compound & space group & system & theory & computed band gap Eg [eV] & measured \\
\hline
TaSe2 & No. 194 & 2D sheet, number of layers: 1 & optB88-vdW & 0.0 & bulk TaSe2 (P63/mmc): band gap 0 eV (a metal, no gap) \\
HgGeBr5Cl & - & sheet & HSE06@PBE & 2.5 & - \\
HfSiO4 & No. 51 & - & HSE06@PBE & 5.9 & HfSiO4 (amorphous): band gap 6.0 eV \\
Pb3SSe2 & No. 71 & (001)-oriented surface, slab thickness = 19.6 Å & PBE+SOC & 0.0 & - \\